First-principles data

- BaSnS2 in P21/c: PBE0 theoretical minimum direct band gap 3.02 eV; vs observed: band gap = 2.4 eV (monoclinic)
- antifluorite Na2Se: r2SCAN meta-GGA V/N 25.8 Å³/atom; vs observed: volume = 26.31 Å³/atom (diffraction)
- full-Heusler Ni2HfSn in Fm-3m: optB86b-vdW V/N 15.1 Å³/atom; vs observed: volume = 15.19 Å³/atom (diffraction)
- B2 TiRu in Pm-3m: PBE0 lattice constant a 3.056 Å; vs observed: a = 3.067 Å (B2)
- TlSe-type TlS: r2SCAN meta-GGA lattice constant a 7.878 Å, cell length c 6.911 Å; vs observed: a = 7.81 Å (B37)
- MoI2 in Cmce: r2SCAN-L V/N 37.7 Å³/atom; vs observed: volume = 34.64 Å³/atom (diffraction)
- α-KHF2 in I4/mcm: LAK (remark: without LO-TO splitting) highest optical phonon frequency at Γ 1282 cm⁻¹; vs observed: highest zone-centre phonon = 1450 cm⁻¹ (infrared absorption between 90 and 293 K)
- Zr2Ga in I4/mcm: HSE06+D3 enthalpy of formation -0.56 eV per atom; vs observed: formation enthalpy = -160 kJ/mol (give or take 0.022, by direct synthesis calorimetry)
- K2Si4O9 in P63/m: SCAN V/N 12.0 Å³/atom; vs observed: volume = 12.00 Å³/atom (diffraction)
- anglesite (PbSO4) in Pnma: r2SCAN+rVV10 lattice constant a 8.404 Å, cell length b 5.366 Å, cell length c 6.922 Å; vs observed: a = 8.48 Å (synchrotron powder XRD, on the paper's own axes)
- monoclinic CrS: DFT-LDA spin moment per Cr atom 1.32 μ_B; vs observed: ordered moment = 3.4 μB (for Cr, 77 K)
- KNbO3 in Pm-3m: DFT-LDA K_0 205 GPa; vs observed: KNbO3 (Amm2): bulk modulus = 142 GPa (high-pressure X-ray diffraction)
- Sm2Mn3Sb4S12 in C2/m: r2SCAN+D3 (remark: D3 may have made this false; 4f moments left out) spin moment per Mn atom 4.21 μ_B
- hexagonal CdSe: HSE06 hybrid DFT (remark: without LO-TO splitting) highest optical phonon frequency at Γ 183 cm⁻¹
- distorted inverse spinel LiCuVO4: r2SCAN0 V/N 10.0 Å³/atom; vs observed: volume = 10.26 Å³/atom (diffraction)
- calcite-type CdCO3: r2SCAN+D3 effective isotropic shear modulus μ 36.6 GPa, isotropic Young's modulus 98.9 GPa, isotropic Poisson ratio ν 0.350, stiffness matrix element C11 200 GPa, stiffness matrix element C12 106 GPa, stiffness matrix element C13 85.1 GPa